DFT results

Experiment gives Co (P63/mmc) a volume of 11.08 Å³/atom (diffraction).
Q: What does PET-OMat-S (machine-learned potential) give for hcp cobalt [P63/mmc]?
A: The mean atomic volume is 10.8 A^3/atom.

Q: What does PBEsol+D3(BJ) give for Na2Pb2Cl3I3 [P-4m2] (at 1 GPa)?
A: The hole effective mass (harmonic mean over directions) is 0.569 m_e.